First-principles data

Formula	Space group	System	Functional	Remark	Calculated energy band gap [eV]	experimental value
Rh2In2Sn	P-3m1	-	PBEsol+DMFT	-	0.00	-
RbLiZnO2	I-4m2	-	B3PW91	-	4.18	-
AlSc4Zr	P4/mmm	-	HSE06	-	0.00	-
Zr2TaRu6In3	Cmmm	-	HSE06	-	0.00	-
Nb2Ru	C2/m	-	r²SCAN	-	0.00	-
SnSi2	I-4m2	at 6 GPa	HSE06	-	0.69	-
Be3Hg2ZnS6	P3m1	-3.6% biaxial strain in the (0001) plane	r²SCAN	doubtful: the gap is so narrow that the bands may be crossed or inverted	0.11	-
RbYIn2Cl6	R3	-	GGA-PBEsol	-	3.47	-
MoRh2Zn	I4/mmm	on the lattice of TaRh2Zn	revTPSS	-	0.00	-
ScZnAg2	P4mm	-	vdW-DF2	-	0.00	-
2H-WSe2	P63/mmc	+1.5% shear strain between [11-20] and [0001]	evGW@r2SCAN	-	1.52	unstrained WSe2 (P63/mmc): band gap = 1.2 eV (indirect)
half-Heusler TaIrSn	-	-	HSE06	-	1.61	optical gap = 2.4 eV (diffuse reflectance)